Crystal, Space group, System, expt., Theory, Result
N₂O₅Ta₆, I4/mmm, -, -, r²SCAN, crystal density 12.79 g/cm3; decomposition energy (negative if stable) 193 meV per atom; E_coh per atom 7.41 eV per atom; total density of states (TDOS) at E_F 0.09 per eV per atom
Bi25FeO39, P1, (01-1) surface, -, r2SCAN+U, surface energy γ 0.56 J m⁻²
ZnNiPtO4, Imma, "temperature: 300, grain: 50", -, "Boltzmann equation in PET-OMat, on a structure that the potential relaxed and DFT didn't", "average lattice thermal conductivity at 300 K from the Boltzmann transport equation with a machine-learned potential 28.42 W m⁻¹ K⁻¹; lattice thermal conductivity along the most conductive direction at 300 K from the Boltzmann transport equation with a machine-learned potential 39.03 W m⁻¹ K⁻¹; phonon thermal conductivity κ_ph in the direction where it is lowest, from the Boltzmann equation with an ML potential at 300 K 20.40 W m⁻¹ K⁻¹; κ_L anisotropy (max/min) at 300 K from the phonon BTE with an ML potential 1.91; directionally averaged lattice thermal conductivity κ_L of the isotopically pure crystal at 300 K from the phonon BTE with an ML potential 29.07 W m⁻¹ K⁻¹; average phonon linewidth-to-frequency ratio at 300 K from the Boltzmann transport equation with a machine-learned interatomic potential 0.87 %"
As₂PtSr₄, I-42d, "temperature: 600, bands: hse06, carriers: electrons, doping: 19", -, "strained cells' levels (r2SCAN, without spin-orbit coupling)", deformation potential Ξ of the conduction band 2.0 eV
HgK, P-1, -, volume = 36.73 Å³/atom (diffraction), r²SCAN, mean atomic volume 37.4 Å³/atom
Co₇GaNi₈(114), P4/mmm, -, -, r²SCAN, work function 4.91 eV
Ga₂PSb, I-42d, "temperature: 600, bands: hse06, carriers: electrons, doping: 19", -, strained cells' stresses (r2SCAN+rVV10), longitudinal modulus used as AMSET input 131 GPa
CrCs₂Te₂(010), Ibam, -, -, r²SCAN, surface energy γ 0.12 J m⁻²